Computed values

formula, symmetry, system, experimental value, method, remark, volume per atom [Å^3/atom]
ordered Sc0.625In0.375N, Immm, -, -, r2SCAN, -, 11.9
EuOCl, R-3m, -, EuOCl (P4/nmm): volume 17.54 Å³/atom (diffraction), MACE-MPA-0 (machine-learned potential), -, 21.7
NiAg8, I4/mmm, -, -, PBEsol, -, 15.9
ScAuZnIn, F-43m, -, -, PET-OMAD-S (machine-learned potential), -, 18.1
ScAuC2, Amm2, -, -, WC, -, 13.5
La3In2Al, P-3m1, -, -, optPBE-vdW, -, 30.2
Ca2Rh2Ag, Immm, -, -, PET-OMAD-S (machine-learned potential), -, 20.5
CuO, P42/mmc, -, CuO (C2/c): volume 10.13 Å³/atom (diffraction), PET-MAD-S 1.6 (machine-learned potential), -, 10.7
Ta8AlGaGe2, P422, -, -, PET-OMat-S (machine-learned potential), -, 17.1
Ni3ZnC, Pm-3m, -, -, r²SCAN+rVV10, -, 10.3
V5Ge, Cmmm, 5 GPa, -, HSE06, -, 12.8
SrHOI, P63mc, biaxially strained by -2% in the (0001) plane, -, PBEsol, -, 21.2
CuPt3Cd8, Pm-3m, -, -, HISS, -, 21.6
BaAg2AuZn, I4mm, -, -, PBEsol, -, 22.5
IF3, Cmc21, -, -, MACE-MPA-0+D3(BJ) (machine-learned potential), doubtful: it relaxed to a cell whose proportions differ from the given one's by over 8%, 18.2
Sc3Tl2InSe6, C2/m, -, -, PET-MAD-S 1.6 (machine-learned potential), -, 26.0